DFT results

## GdAl3(BO3)4 (R32)
r²SCAN results
remark: without LO-TO splitting
highest Γ-point phonon frequency: 1354 1/cm
experiment: highest zone-centre phonon 1352 cm⁻¹ (powder, IR absorption in KBr)

## C₈H₆CdClN₃O₃S (#4)
r2SCAN+rVV10 results
remark: without LO-TO splitting
highest Γ-point phonon frequency: 3219 1/cm

## CsIn₇S₉ (#59)
r2SCAN+rVV10 results
remark: without LO-TO splitting
highest Γ-point phonon frequency: 359 1/cm

## vanadium oxymonochloride (#59)
r2SCAN+U+rVV10 results
remark: without LO-TO splitting
highest Γ-point phonon frequency: 619 1/cm

## TlLaSnBr₆ (#163)
r2SCAN+rVV10 results
remark: has imaginary modes; without LO-TO splitting
highest Γ-point phonon frequency: 187 1/cm

## HgTe (F-43m)
r2SCAN+rVV10 results
remark: without LO-TO splitting
highest Γ-point phonon frequency: 106 1/cm
experiment: HgTe (zinc blende, F-43m): highest zone-centre phonon 116 cm⁻¹ (film, 1.5 K, resonant Raman scattering)

## Sr₃NiScO₆ (#15)
r2SCAN+U results
remark: without LO-TO splitting
highest Γ-point phonon frequency: 592 1/cm

## ScTaO4 (P21/c)
r²SCAN results
remark: without LO-TO splitting
highest Γ-point phonon frequency: 865 1/cm

## GeSbTe₃ (#148)
r2SCAN+rVV10 results
remark: without LO-TO splitting
highest Γ-point phonon frequency: 290 1/cm

## FePt₃O₈ (#186)
r²SCAN results
remark: without LO-TO splitting
highest Γ-point phonon frequency: 622 1/cm

## monostrontium ruthenate (#11)
r²SCAN results
remark: without LO-TO splitting
highest Γ-point phonon frequency: 781 1/cm

## Pd₈Se (#139)
r²SCAN results
remark: has imaginary modes; without LO-TO splitting
highest Γ-point phonon frequency: 189 1/cm

## Bi₃InSe₆ (#36)
r2SCAN+rVV10 results
remark: without LO-TO splitting
highest Γ-point phonon frequency: 229 1/cm

## Ca(OH)2 (C2/c)
r²SCAN results
remark: without LO-TO splitting
highest Γ-point phonon frequency: 3801 1/cm
experiment: Ca(OH)2 (P-3m1): highest zone-centre phonon 3620 cm⁻¹ (Raman spectroscopy)

## Sr₂CeIrO₆ (#14)
PBEsol+U results
remark: without LO-TO splitting
highest Γ-point phonon frequency: 708 1/cm

## Ba₃SeF₃ (#148)
r2SCAN+rVV10 results
remark: without LO-TO splitting
highest Γ-point phonon frequency: 239 1/cm

## Ag₂MnSiSe₄ (#31)
r2SCAN+rVV10 results
remark: without LO-TO splitting
highest Γ-point phonon frequency: 424 1/cm

## AuS (C2/m)
r2SCAN+rVV10 results
remark: without LO-TO splitting
highest Γ-point phonon frequency: 349 1/cm

## AlB₁₂C₂ (#8)
r²SCAN results
remark: without LO-TO splitting
highest Γ-point phonon frequency: 1184 1/cm

## Ba₂Si₅N₈ (#31)
r²SCAN results
remark: without LO-TO splitting
highest Γ-point phonon frequency: 1146 1/cm

## Sr2Ir3O8 (C2/m)
PBEsol+U results
remark: without LO-TO splitting
highest Γ-point phonon frequency: 641 1/cm

## ZnInON (#26)
r²SCAN results
remark: without LO-TO splitting
highest Γ-point phonon frequency: 579 1/cm

## pseudo-orthorhombic CAS2
r²SCAN results
remark: without LO-TO splitting
highest Γ-point phonon frequency: 1120 1/cm

## SrAg₂SiSe₂S₂ (#5)
r²SCAN results
remark: without LO-TO splitting
highest Γ-point phonon frequency: 508 1/cm